{"compound": "Cu3GeSi2O9", "space_group": "No. 51", "method": "r2SCAN+U", "magnetic moment [μB per atom]": 0.00}
{"compound": "La21Fe8C12Sb7", "space_group": "No. 225", "method": "r2SCAN meta-GGA", "bulk modulus [GPa]": 64}
{"compound": "MoAsO4", "space_group": "No. 9", "method": "r2SCAN+U", "remark": "the magnetic order is undecided", "largest atomic moment [μB]": 0.52, "magnetisation [T]": 0.15, "lead of parallel spins over the best other order [meV per magnetic atom]": 0.0}
{"compound": "Ca3CoO4", "space_group": "No. 47", "method": "HSE06 hybrid DFT", "theoretical least direct gap [eV]": 2.88}
{"compound": "(H3O)Fe2O(AsF6)4F", "space_group": "No. 26", "method": "r2SCAN+U+rVV10", "theoretical least direct gap [eV]": 3.13}
{"compound": "CoAl2Se4", "space_group": "No. 227", "method": "r2SCAN+rVV10", "largest atomic moment [μB]": 2.34, "magnetisation [T]": 0.00, "lead of parallel spins over the best other order [meV per magnetic atom]": -41}
{"compound": "Li2Ti2NbN5", "space_group": "No. 15", "system": "non-spin-polarized", "method": "r2SCAN meta-GGA", "theoretical band gap [eV]": 0.81}
{"compound": "manganese ferrite", "space_group": "No. 166", "method": "r2SCAN+U+rVV10", "theoretical least direct gap [eV]": 1.19}
{"compound": "BaGe2NbN5", "space_group": "No. 4", "method": "r2SCAN meta-GGA", "magnetic moment [μB per atom]": 0.00}
{"compound": "LiNbFe2P2", "space_group": "No. 99", "method": "r2SCAN meta-GGA", "magnetic moment [μB per atom]": 0.69}
{"compound": "Mn2In", "space_group": "No. 139", "method": "r2SCAN meta-GGA", "magnetic moment [μB per atom]": 0.00}
{"compound": "Li2ZnGe", "space_group": "No. 139", "system": "non-spin-polarized", "method": "r2SCAN meta-GGA", "formation energy [eV per atom]": -0.24}
{"compound": "Li4Ba4BeB29", "space_group": "No. 99", "method": "r2SCAN meta-GGA", "remark": "the magnetic order is undecided", "largest atomic moment [μB]": 0.07, "magnetisation [T]": 0.02, "size of the spin polarisation at Fermi level [%]": 9}
{"compound": "NaWSi2", "space_group": "No. 63", "method": "r2SCAN meta-GGA", "density [g/cm³]": 6.04, "energy above competing phases [meV/atom]": 317, "cohesive energy [eV/atom]": 4.51, "states at Fermi level [per eV per atom]": 0.27}
{"compound": "(NH4)2K3Al4TaF22", "space_group": "No. 1", "method": "HSE06 hybrid DFT", "theoretical band gap [eV]": 6.68}
{"compound": "Be2O(NO3)2", "space_group": "No. 205", "system": "(100) slab", "method": "r2SCAN meta-GGA", "ionization energy [eV]": 7.11}
{"compound": "Mn2Al9", "space_group": "No. 38", "method": "r2SCAN meta-GGA", "largest atomic moment [μB]": 2.58, "magnetisation [T]": 0.00, "size of the spin polarisation at Fermi level [%]": 0.00}
{"compound": "Co3Sn3As4", "space_group": "No. 14", "method": "r2SCAN+rVV10", "density [g/cm³]": 7.93, "energy above competing phases [meV/atom]": 84, "cohesive energy [eV/atom]": 3.86, "states at Fermi level [per eV per atom]": 0.33}
{"compound": "Co3Rh4Pt", "space_group": "R-3m", "method": "r2SCAN meta-GGA", "density [g/cm³]": 12.36, "cohesive energy [eV/atom]": 5.20, "states at Fermi level [per eV per atom]": 1.051}
{"compound": "KFe5Ti5F36", "space_group": "P2/m", "method": "r2SCAN+U", "density [g/cm³]": 2.90, "energy above competing phases [meV/atom]": 46}
{"compound": "CrRu3O8", "space_group": "Cmmm", "method": "r2SCAN meta-GGA", "formation energy [eV per atom]": -1.46}
{"compound": "Li2Nb3O3", "space_group": "No. 166", "method": "r2SCAN meta-GGA", "density [g/cm³]": 5.81, "cohesive energy [eV/atom]": 5.72, "states at Fermi level [per eV per atom]": 0.347}
{"compound": "Na15Zr8ClO24", "space_group": "No. 8", "method": "HSE06 hybrid DFT", "theoretical band gap [eV]": 4.79}
{"compound": "RuIrTaSe6", "space_group": "No. 31", "method": "r2SCAN+rVV10", "energy above competing phases [meV/atom]": 52}
{"compound": "BaLaTaVO6", "space_group": "No. 1", "method": "r2SCAN meta-GGA", "volume [Å³ per atom]": 13.2}
{"compound": "SiB2P4", "space_group": "No. 82", "method": "r2SCAN+rVV10", "theoretical band gap [eV]": 0.82}
{"compound": "chalcopyrite ZnGeSb2", "method": "r2SCAN+D4", "formation energy [eV per atom]": -0.04}
{"compound": "Ru3O8", "space_group": "No. 53", "method": "r2SCAN meta-GGA", "volume [Å³ per atom]": 10.5}
{"compound": "cotunnite-type zirconia", "space_group": "No. 62", "method": "DFT (PBEsol)", "volume [Å³ per atom]": 9.9, "observed": "ZrO2 (P21/c): volume = 11.70 Å³/atom (diffraction)"}
{"compound": "V5Ru3B12", "space_group": "P-6m2", "system": "(10-13) surface", "method": "r2SCAN meta-GGA", "surface energy [J/m²]": 2.83}
{"compound": "HfZrCo4Si2", "space_group": "No. 156", "method": "r2SCAN meta-GGA", "density [g/cm³]": 9.02, "energy above competing phases [meV/atom]": 46, "cohesive energy [eV/atom]": 5.63, "states at Fermi level [per eV per atom]": 0.50}
{"compound": "Na2Mn2S3", "space_group": "C2/c", "method": "r2SCAN meta-GGA", "bulk modulus [GPa]": 39}